DFT results

formula & symmetry & experiment & method & remark & result \\
\hline
BaZrPd$_2$Sb$_2$ & P-3m1 & - & r²SCAN+rVV10 & metallic, and in good metals electrons carry most of the heat & Pugh's ratio B/G 3.63; longitudinal wave speed c$_L$ 3.69 km s⁻¹; shear-wave speed c$_s$ 1.66 km s⁻¹; Debye-averaged speed of sound 1.87 km s⁻¹; Debye characteristic temperature 191 K; κ$_{min}$ 0.46 W/m·K \\
InGa$_2$Ge & R-3m & - & r²SCAN & - & magnitude of e²qQ/h at the Ga site 3.35 MHz; highest nuclear quadrupole resonance frequency of gallium 1.67 MHz; EFG V$_{zz}$ (Ge) 4.46 ×10²¹ V/m²; asymmetry parameter η of the Ge EFG tensor 0.00; magnitude of e²qQ/h at the Ge site 21.1 MHz; highest nuclear quadrupole resonance frequency of germanium 3.52 MHz \\
G-phase Hf$_6$Ni$_{16}$Si$_7$ & - & - & r²SCAN & - & EFG V$_{zz}$ (Hf) 13.8 ×10²¹ V/m²; asymmetry parameter η of the Hf EFG tensor 0.00; magnitude of e²qQ/h at the Hf site 1126 MHz; highest nuclear quadrupole resonance frequency of hafnium 241 MHz \\
C$_{16}$H$_{22}$N$_2$O$_4$S & P1 & - & r²SCAN+rVV10 & - & nearest-neighbour bond length d(H–N) 1.02 Å; nearest-neighbour bond length d(C–H) 1.08 Å; nearest-neighbour bond length d(C–O) 1.22 Å; nearest-neighbour bond length d(C–N) 1.30 Å; NN C–C separation 1.35 Å; nearest-neighbour bond length d(C–S) 1.70 Å \\
Cs$_2$KRuCl$_6$ & Fm-3m & - & r²SCAN+rVV10 & - & nearest-neighbour bond length d(Ru–Cl) 2.37 Å; nearest-neighbour bond length d(K–Cl) 2.92 Å; nearest-neighbour bond length d(Cs–Cl) 3.75 Å \\
dinickel boride & C2/m & Ni2B (I4/mcm): volume 8.82 Å³/atom (diffraction) & r²SCAN & - & atomic volume 9 Å³ per atom \\
MgZnMn$_4$S$_8$ & C2/m & - & HSE06 & - & calculated direct band gap 0.72 eV \\
WFeNiIr & I-4m2 & - & r²SCAN & - & CIELAB lightness L* 81; CIE a* 1; b* (CIELAB color) 1; C* value in CIELAB color space 2 \\